Simulation summary

Q: What does HSE06 hybrid DFT give for monoclinic TaNO [C2/m] ((100) in-plane biaxial strain of +2.4%, no out-of-plane cell relaxation)?
A: The calculated band gap is 3.0 eV.
As measured, unstrained TaNO (C2/m) has an optical gap of 2.15 eV (roughly, at an unstated temperature).

Q: What does HISS give for Hf2ZrVZn2Ga2 [C222]?
A: The calculated band gap is 0.0 eV.

Q: What does GGA-PBEsol give for rhombohedral LaRa$_2$SbO$_6$ [R$\bar{3}$] (uniaxially strained by +1.5% along [11$\bar{2}$0])?
A: The calculated band gap is 3.8 eV.

Task: estimate the LDA+U result for monoclinic TiMgO$_3$ [C2/m].
Answer: calculated band gap 3.7 eV
In experiments on TiMgO3 (R-3), the band gap is 3.7 eV (298 K).